At the PBEsol level, B2 NiGa shows a near-Fermi-level density of states (DOS, window half-width ≈ 0.2 eV) of 0.430 states/eV per atom and an average band velocity magnitude at E_F of 7.264 10⁵ m/s. At the PET-OMat-S (machine-learned potential) level, NbTi3Si4 [Pmmm] ((001) biaxial strain, ε = +1.2%) shows a V/N of 15.3 Å3/atom. According to PBEsol, Ca3SiTe [P-6m2] (remark: without LO-TO splitting) has a top zone-centre optical mode of 328 cm-1. According to optB88-vdW, YAlGa2N4 [I-4] (+1.6% strain applied along the [001] axis) has a directional harmonic mean hole mass ⟨1/m_h*⟩⁻¹ of 1.823 mₑ. At the PBE level, delafossite CuCrO2 (remark: not the ground state) shows a V/N of 11.2 Å3/atom. Experimentally, it has a volume of 10.91 Å³/atom (diffraction). At the revPBE+U level, ErRh3C [Pm-3m] shows a near-Fermi-level density of states (DOS, window half-width ≈ 0.2 eV) of 0.168 states/eV per atom, a spin polarization near the Fermi level of 0.58 % and a largest local magnetic moment (spin contribution) of 2.973 μB. At the PBE+D3(BJ) level, InGaTe2 [R3m] shows a formation energy per atom of -0.28 eV/atom. At the PBE+D3(BJ) level, TiSnTe4 [P3m1] shows a near-Fermi-level density of states (DOS, window half-width ≈ 0.2 eV) of 0.572 states/eV per atom. At the PBEsol level, L10 TiGa [P4/mmm] (+1.2% biaxial strain in the (001) plane) (remark: doubtful) shows an average in-plane normal stress (+ tensile, − compressive) of 2.317 GPa. At the r²SCAN level, hexagonal ε-NbN (initial symmetry P63/mmc, configuration 1) shows a V/N of 10.8 Å3/atom. Experimentally, NbN (Fm-3m) has a volume of 10.47 Å³/atom (diffraction). At the HSE06@PBE level, an ultrathin sheet of W2MoS5Se (-1% uniaxial strain along the shortest lattice vector) (remark: doubtful) shows a VBM depth below vacuum of 5.94 eV. At the PBEsol level, TbInAs [P-6m2] shows a magnetization M of 1.91 μB per atom. At the PBE level, Y2GaIn2As [Amm2] shows a lattice parameter a of 6.017 Å, a b lattice parameter of 4.463 Å, a lattice parameter c of 10.48 Å, a D_calc of 6.512 g cm⁻³, a nearest-neighbor distance averaged over all atoms of 2.968 Å and a shortest As nearest-neighbour distance of 2.971 Å. At the HSE06@PBE level, willemite-II Si3N4 ((111) biaxial strain, ε = -1.5%) shows a calculated band gap E_g of 5.51 eV. In the lab, unstrained Si3N4 (amorphous) shows a band gap of 5.0 eV (298 K). At the PBEsol level, δ-ZrH2 shows a V/N of 9.0 Å3/atom. As measured, ZrH2 (I4/mmm) has a volume of 9.25 Å³/atom (diffraction). According to PBE0, WMo2Si6 [C222] (-2.4% strain applied along the [001] axis) has a calculated smallest direct gap of 1.623 eV. According to PBEsol, Mg3P2 [P-3m1] has a lattice parameter a of 4.136 Å, a lattice parameter c of 6.482 Å, a D_calc of 2.332 g cm⁻³ and a nearest-neighbor distance averaged over all atoms of 2.579 Å. As measured, Mg3P2 (Ia-3) has a density of 2.055 g/cm³. At the PBEsol level, TiSiC2 [P63mc] shows an average electron effective mass of 0.35 mₑ. At the optB88-vdW level, Sr2ZrRuO6 [P4/mbm] (-1% strain applied along the [110] axis) shows a near-Fermi-level density of states (DOS, window half-width ≈ 0.4 eV) of 0.419 states/eV per atom, a ΔE vs. the undeformed cell of 0.797 meV atom⁻¹ and a uniaxial normal stress (compression negative) of -2.119 GPa. At the PBE level, Nb2W2Mo [I4/mmm] (+1.5% biaxial strain in the (001) plane) shows a calculated band gap E_g of 0.00 eV. According to r²SCAN, TiTaNbN3 [Imm2] has a V/N of 10.3 Å3/atom. According to HSE06@PBE, SrBaZr2O6 [Pmm2] has a calculated band gap E_g of 5.15 eV. According to r²SCAN, Na2BiAsSnS6 [P3] has a V/N of 23.9 Å3/atom. According to PBE, ZrVTa2Ti2C6 [P3m1] ((0001) biaxial strain, ε = -3%) has a near-Fermi-level density of states (DOS, window half-width ≈ 0.4 eV) of 0.301 states/eV per atom. At the MACE-MPA-0 (machine-learned potential) level, TaNb2VO10 [P-4] (remark: doubtful; without LO-TO splitting) shows a top zone-centre optical mode of 974 cm-1. According to WC, InScN2 [P3m1] (remark: without LO-TO splitting) has a top zone-centre optical mode of 562 cm-1. At the PBE level, Sn5Si3C2 [Cm] shows a V/N of 21.2 Å3/atom. According to PBE, TiN [Fm-3m] (on the lattice of ZrN) has a near-Fermi-level density of states (DOS, window half-width ≈ 0.2 eV) of 0.583 states/eV per atom and an average band velocity magnitude at E_F of 5.477 10⁵ m/s. According to MACE-MPA-0 (machine-learned potential), AuBiSn2O6 [Pmm2] (remark: without LO-TO splitting) has a top zone-centre optical mode of 675 cm-1. At the PBE+D3 level, ilmenite CdSnO3 [R-3] ((11-20) biaxial strain, ε = +1.5%) shows a calculated smallest direct gap of 1.121 eV. In the lab, unstrained CdSnO3 (ilmenite, R-3) shows a band gap of 3.07 eV. At the LDA level, MnFeAl2Sn2 [P-4m2] shows a near-Fermi-level density of states (DOS, window half-width ≈ 0.2 eV) of 0.811 states/eV per atom, a spin polarization near the Fermi level of -59.96 % and a largest local magnetic moment (spin contribution) of 1.769 μB. At the PBEsol level, Hf3ZrO8 [Amm2] shows an average electron effective mass of 0.82 mₑ.